Simulation summary

ZrAs8O18 in C2/c by r2SCAN meta-GGA -> average volume per atom 13.8 Å^3/atom
MgGa5 in Cmmm by r2SCAN meta-GGA -> average volume per atom 17.9 Å^3/atom
CrZn₄ in I4/m by r2SCAN meta-GGA -> average volume per atom 14.4 Å^3/atom
CaO₆PtY₂ in P2₁/c by r2SCAN meta-GGA -> average volume per atom 12.7 Å^3/atom
CuIn₂La₂ in C2/m by r2SCAN meta-GGA -> average volume per atom 27.6 Å^3/atom
BiRhY in Pnma by r2SCAN meta-GGA -> average volume per atom 22.4 Å^3/atom
Li₂O₆PaW in P-1 by r2SCAN meta-GGA -> average volume per atom 11.7 Å^3/atom
Fe₂O₁₈Se₆Zn₃ in P2₁/c by r²SCAN+U -> average volume per atom 13.8 Å^3/atom; vs experiment: volume 13.73 Å³/atom (293 K, diffraction)
InPd₅Pt₆ in Immm by r2SCAN meta-GGA -> average volume per atom 15.4 Å^3/atom
MnP₂S₆ in R3 by r²SCAN+rVV10 -> average volume per atom 20.9 Å^3/atom
LaO₆OsSr₂ in P2₁/c by r2SCAN meta-GGA -> average volume per atom 14.8 Å^3/atom
Li7NpSe6 in R3 by r2SCAN meta-GGA -> average volume per atom 21.4 Å^3/atom
Ag₃CuF₆ in R-3 by r2SCAN meta-GGA -> average volume per atom 14.5 Å^3/atom
HfNa₂S₆U₂ in C2/m by r2SCAN meta-GGA -> average volume per atom 24.6 Å^3/atom
Ca2Ag3InGe4 in P-4m2 by r2SCAN meta-GGA -> average volume per atom 21.3 Å^3/atom
CuNi₂ in Cmcm by r2SCAN meta-GGA -> average volume per atom 10.8 Å^3/atom
BrSe₃TeW in P-1 by r²SCAN+rVV10 -> average volume per atom 26.9 Å^3/atom
AuGeY in Imm2 by r2SCAN meta-GGA -> average volume per atom 20.8 Å^3/atom; vs experiment: AuGeY (P63mc): volume 20.52 Å³/atom (diffraction)
AgO₃V in Cmcm by r2SCAN meta-GGA -> average volume per atom 16.6 Å^3/atom; vs experiment: AgO3V (C2/c): volume 14.08 Å³/atom (diffraction)
Y2RuCu3Ga4 in P-4m2 by r2SCAN meta-GGA -> average volume per atom 16.9 Å^3/atom
Cl₈KRb₂W in P-1 by r²SCAN+U+rVV10 -> average volume per atom 29.8 Å^3/atom
CsPmCdTe3 in Cmcm by r²SCAN+rVV10 -> average volume per atom 38.0 Å^3/atom
Bi₂CaEuRb₂ in P-4m2 by r²SCAN+rVV10 -> average volume per atom 43.5 Å^3/atom
CoP4O11 in P-1 by r²SCAN+U -> average volume per atom 12.5 Å^3/atom; vs experiment: CoP4O11 (P21/c): volume 12.88 Å³/atom (diffraction)
B₂Nb₂V in P4/mbm by r2SCAN meta-GGA -> average volume per atom 11.8 Å^3/atom
CsCu2SnCl8 in P-1 by r²SCAN+rVV10 -> average volume per atom 25.6 Å^3/atom
AuCa₅Pd₂ in I4/mcm by r2SCAN meta-GGA -> average volume per atom 26.6 Å^3/atom
Ge₂In₃RhY₃ in P-62m by r2SCAN meta-GGA -> average volume per atom 21.9 Å^3/atom
IrPd₂Pt₆ in C2/m by r2SCAN meta-GGA -> average volume per atom 15.1 Å^3/atom
ScCuZnIn in F-43m by r2SCAN meta-GGA -> average volume per atom 16.9 Å^3/atom
IrRh₃Sb₄Sr₂ in P-4m2 by r2SCAN meta-GGA -> average volume per atom 22.1 Å^3/atom
Mn2Ir5SnB2 in P4/mbm by r2SCAN meta-GGA -> average volume per atom 13.6 Å^3/atom